{"compound": "NaCaCu2H6", "space_group": "Fm-3m", "method": "r2SCAN", "shear modulus μ [GPa]": 47, "Young modulus [GPa]": 118}
{"compound": "In2Se3", "space_group": "Pna21", "method": "r2SCAN+rVV10", "E_form [eV per atom]": -0.67, "experimental value": "In2Se3 (hexagonal): formation enthalpy -343 kJ/mol"}
{"compound": "MgNiGeO4", "space_group": "Imma", "system": "temperature: 300", "method": "r2SCAN+U+rVV10", "remark": "without scattering by spins", "r2SCAN+U Boltzmann-transport lattice thermal conductivity κl along the highest-κ direction at 300 K [W/m-K]": 36.37, "r2SCAN+U BTE mean phonon thermal conductivity at 300 K neglecting phonon-isotope scattering [W/m-K]": 35.57, "κL along a at 300 K (BTE, r2SCAN+U) [W/m-K]": 36.37, "b-axis lattice thermal conductivity κl at T = 300 K from Boltzmann transport theory at the r²SCAN+U level [W/m-K]": 33.59, "c-axis lattice thermal conductivity at 300 K from the Boltzmann transport equation with r2SCAN+U [W/m-K]": 32.95}
{"compound": "HgIn2Te2(012) surface", "space_group": "P21/m", "method": "r2SCAN+rVV10", "surface energy per unit area [J/m^2]": 0.38}
{"compound": "HP-Bi2O3", "method": "r2SCANh", "high-frequency dielectric constant": 5.97, "lowest optical phonon frequency at Γ [1/cm]": -25, "ω_max(Γ) with LO–TO splitting [1/cm]": 630}
{"compound": "K3Ni2O4", "space_group": "Cmcm", "method": "r2SCAN+U", "calculated smallest direct gap [eV]": 1.03}
{"compound": "Zr2WN2", "space_group": "I4/mmm", "method": "r2SCAN", "B0 [GPa]": 272}
{"compound": "O6PbW2", "space_group": "Fm-3m", "method": "r2SCAN", "volume per atom [Å^3/atom]": 13.2}
{"compound": "AsGeTe3", "space_group": "R3m", "method": "r2SCAN+rVV10", "shear modulus μ [GPa]": 13, "Young modulus [GPa]": 35}
{"compound": "B2ReY", "space_group": "Pnma", "method": "r2SCAN", "calculated energy gap [eV]": 0.00}
{"compound": "GeSiZr", "space_group": "Cmcm", "system": "spin-orbit: if heavy", "method": "phonons alone in r2SCAN, at 300 K", "resistivity due to phonon scattering at 300 K, calculated with the r2SCAN functional and any correction for spin-orbit interaction [μΩ cm]": 20.83, "r2SCAN electron mean free path at 300 K, including any spin-orbit correction [nm]": 14.6}
{"compound": "ordered CdTe0.75S0.25", "space_group": "Pmm2", "method": "r2SCAN+rVV10", "volume per atom [Å^3/atom]": 31.9}
{"compound": "Mo3O12Sr4Ti", "space_group": "P4/mmm", "method": "r2SCAN", "maximum on-site magnetic moment [μ_B]": 0.73, "magnetic polarization J [T]": 0.00, "unsigned degree of spin polarisation at EF [%]": 0.00}
{"compound": "Hg3O6Te", "space_group": "Ia-3d", "method": "r2SCAN+rVV10", "volume per atom [Å^3/atom]": 15.3, "experimental value": "volume 15.01 Å³/atom (diffraction)"}
{"compound": "Ca2P2Y", "space_group": "P-3m1", "method": "r2SCAN", "D_calc [g/cm³]": 2.57, "E_compound − E_competing phases [meV atom⁻¹]": 78, "cohesive energy (E_coh) [eV per atom]": 4.37, "D(EF) [per eV per atom]": 0.23}
{"compound": "IrNi2Rh2", "space_group": "C2/m", "method": "r2SCAN+rVV10", "E_form [eV per atom]": 0.03}
{"compound": "Ta2TcW", "space_group": "Fm-3m", "system": "spin-orbit: if heavy", "method": "the bands' velocities (r2SCAN, with PBEsol's spin-orbit correction)", "plasma frequency ωp (r²SCAN, with any spin-orbit correction) [eV]": 6.31}
{"compound": "Cu2FeAlO4", "space_group": "P2/c", "method": "r2SCAN+U", "D_calc [g/cm³]": 5.32, "E_compound − E_competing phases [meV atom⁻¹]": 11}
{"compound": "N7NbZr6", "space_group": "R-3", "method": "anisotropic Eliashberg theory in r2SCAN", "anisotropic Eliashberg Tc (r2SCAN) [K]": 16.6}
{"compound": "Mn2C", "space_group": "Pnnm", "method": "r2SCAN", "volume per atom [Å^3/atom]": 10.6}
{"compound": "B4Rh2Ru2Sr", "space_group": "P-4", "method": "r2SCANh", "D_calc [g/cm³]": 7.92, "E_compound − E_competing phases [meV atom⁻¹]": 52}
{"compound": "Na3O24Rh5Sm5Ta3", "space_group": "P21/m", "method": "r2SCAN", "volume per atom [Å^3/atom]": 11.8}
{"compound": "S2SnTa", "space_group": "P63/mmc", "method": "r2SCAN+rVV10", "magnetic moment per atom [μ_B/atom]": 0.00}
{"compound": "I2LaSe4Sr2Y2", "space_group": "I4mm", "method": "r2SCAN+rVV10", "smallest eigenvalue of the plasma frequency tensor [eV]": 0.08, "plasma frequency anisotropy ωp,mid/ωp,max along the principal axes": 1, "α_sol (flat surface) [%]": 59, "visible light transmittance of a film 200 nm thick [%]": 12, "localised surface plasmon Q factor (−ε1/ε2) for 555 nm light": 0.00, "reflectivity at 555 nm [%]": 6}